| Formula | Space group | System | lab value | Method | Remark | Result |
|---|---|---|---|---|---|---|
| IrNiCu4 | #123 | - | - | PBEsol | doubtful | electron-phonon coupling constant λ 0.260 |
| SrAl2PtPb | Fmm2 | - | - | PBEsol | - | density of states within about 0.4 eV of the Fermi level 0.348 states/eV per atom |
| L12 FePt3 | Pm-3m | +0.8% biaxial strain in the (001) plane | - | r2SCAN | not the ground state; without LO-TO splitting | highest zone-center phonon frequency 187 cm⁻¹ |
| Al5Ge3 | #1 | - | - | MACE-MPA-0 (machine-learned potential) | without LO-TO splitting | highest zone-center phonon frequency 326 cm⁻¹ |
| AgHg2GaTe4 | I-42m | - | - | PET-OMAD-S+D3(BJ) (machine-learned potential) | - | bulk modulus 48 GPa |
| BaFeAsO6 | #149 | - | - | MACE-MPA-0 (machine-learned potential) | not the ground state | bulk modulus 75 GPa |
| BaFeSeO6 | #149 | lattice fixed to that of BaFeTeO6 | - | HSE06 | doubtful | calculated band gap 2.4 eV |
| ordered HfSi0.5Ge0.5 | #38 | - | - | PET-OMAD-S (machine-learned potential) | - | shear modulus (Hill average) 71.99 GPa; Young's modulus (Hill average) 183.3 GPa; Poisson's ratio (Hill average) 0.273; longitudinal speed of sound in a polycrystal 4.581 km/s; transverse speed of sound in a polycrystal 2.558 km/s; elastic Debye temperature 328.0 K |
| CdI2-type TiTe2 | - | uniaxial strain ∥ [1-100]: +1.5%, transverse dimensions constant | unstrained TiTe2 (P-3m1): band gap = 0 eV (metallic, no gap) | HSE06+D3(BJ) | - | calculated band gap 0.0 eV |
| CaRu2SiGe | #107 | - | - | PBEsol | - | volume 17 Å³ per atom |
| skippenite (Bi2Se2Te) | #166 | under an applied pressure of 1.5 GPa | Bi2Se2Te (R-3m) at ambient pressure: volume = 29.43 Å³/atom (diffraction) | HSE06+D3(BJ) | - | volume 28 Å³ per atom |
| Mo2ReSSe5 | #8 | - | - | r2SCAN+rVV10 | - | density of states within about 0.2 eV of the Fermi level 0.506 states/eV per atom |
| Y2CuAl | P4/mmm | - | - | PET-OMAD-S (machine-learned potential) | without LO-TO splitting | highest zone-center phonon frequency 241 cm⁻¹ |
| HfRu2B2 | #139 | - | - | r2SCAN-L | - | volume 12 Å³ per atom |
| Cs2NaZnF6 | #225 | under an applied pressure of 8 GPa | - | AM05 | - | volume 15 Å³ per atom |
| SrPd2As2 | #139 | - | - | PET-OMAD-S (machine-learned potential) | - | shear modulus (Hill average) 32.59 GPa; Young's modulus (Hill average) 86.68 GPa; elastic constant C11 141.9 GPa; elastic constant C12 38.37 GPa; elastic constant C13 70.10 GPa; elastic constant C33 125.7 GPa |
| MoSi | #198 | - | - | PBEsol+DMFT | - | largest lasting moment of a d shell in the paramagnet 0.151 μB; largest instantaneous moment of a d shell 1.744 μB; mass enhancement of the quasiparticles 1.118 |
| NbW3VC5 | #156 | - | - | PBEsol | - | elastic constant C33 861.6 GPa; elastic constant C44 170.0 GPa; Poisson's ratio (Hill average) 0.262; longitudinal speed of sound in a polycrystal 7.150 km/s; transverse speed of sound in a polycrystal 4.064 km/s; elastic Debye temperature 619.1 K |
| CaZnBr2 | R-3m | - | - | r2SCAN+rVV10+SOC | - | mean electron effective mass 0.53 electron masses |
| Fe3Co4Ge | #123 | under an applied pressure of 8 GPa | - | PET-OMat-S (machine-learned potential) | without LO-TO splitting | highest zone-center phonon frequency 314 cm⁻¹ |
| Zr2HfNbSe8 | #12 | - | - | r2SCAN+rVV10 | without LO-TO splitting | highest zone-center phonon frequency 263 cm⁻¹ |
| YInSe2 | #160 | - | - | PET-OMat-S (machine-learned potential) | without LO-TO splitting | highest zone-center phonon frequency 189 cm⁻¹ |
| Mg2SiTe4 | #121 | - | - | r2SCAN+D4 | - | highest zone-centre vibration of the computed cell 367.6 cm⁻¹ |
| chalcopyrite ZnSiAs2 | I-42d | at 1.5 GPa | - | PBEsol | - | change in volume -1.879 % |